Benchmark for UO2Cl2 (Pnma)

### Density
| source | value | notes |
|---|---|---|
| DFT-r2SCAN | 5.25 g/cm³ | calculated |
| DFT-PBE | 4.99 g/cm³ | calculated |
| r2SCAN+rVV10 | 5.47 g/cm³ | calculated |
| r2SCAN+U | 5.23 g/cm³ | calculated |
| expt. | 5.43 g/cm³ | - |
| expt. | 5.28 g/cm³ | - |

### Formation energy
| source | value | notes |
|---|---|---|
| r2SCAN+rVV10 | -2.645 eV/atom | calculated |
| DFT-PBE | -2.405 eV/atom | calculated |
| DFT-r2SCAN | -2.625 eV/atom | calculated |
| r2SCAN+U | -2.53 eV/atom | calculated |
| expt. | -302.9 kcal/mol, or -2.627 eV/atom | formation enthalpy, 298 K |
| expt. | -1243.9 kJ/mol, or -2.5784 eV/atom | formation enthalpy, 298.15 K |
| expt. | -1255 kJ/mol, or -2.6019 eV/atom | formation enthalpy, 298 K |

### Volume
| source | value | notes |
|---|---|---|
| DFT-PBE | 22.7 Å³/atom | calculated |
| r2SCAN+rVV10 | 20.71 Å³/atom | calculated |
| r2SCAN+U | 21.64 Å³/atom | calculated |
| DFT-r2SCAN | 21.56 Å³/atom | calculated |
| expt. | 20.99 Å³/atom | diffraction |